Calculated properties

La₂NpO₄S (space group R-3m) / r2SCAN+U / bulk modulus B0 129 GPa
Cu₂MgZrO₄ (space group P2/m) / r2SCAN / bulk modulus B0 135 GPa
Os₂Ir₃ (space group R-3m) / r2SCAN / R(58.4 nm) from TDDFT 36.0 % / R(30.4 nm) from TDDFT 2.37 % / TDDFT absorption depth at 58.4 nm 3.4 nm / TDDFT absorption depth at 30.4 nm 15.8 nm
ZnS (space group P6₃/mmc) / HSE06 / volume per atom 20.1 Å3/atom [lab value: ZnS (10-layer polytype, P63mc): volume = 19.76 Å³/atom (diffraction)]